Computed values

crystal  space group  system  method  atomic volume [A^3/atom]  lab value
CaCu5-type LaCu5  -  -  PET-OMat-S (machine-learned potential)  15.9  -
YScInN3  P3m1  -  DFT-PBEsol  12.6  -
Sb2Pb2O7  Fd-3m  +1% uniaxial strain along [110]  PET-OMAD-S (machine-learned potential)  14.2  unstrained Sb2Pb2O7 (Fd-3m): volume 12.78 Å³/atom (diffraction)
AlB5N6  Amm2  at 4.5 GPa  rev-vdW-DF2  8.9  -
In3AlP2As2  Pmm2  -  PET-OMAD-S (machine-learned potential)  25.4  -
SnPb4Si  P3m1  -  MACE-MPA-0 (machine-learned potential)  36.8  -
γ-P3N5  -  -  rSCAN  9.3  volume 9.25 Å³/atom (diffraction)
NaSH  R3m  -  PBE+D3(BJ)  16.3  -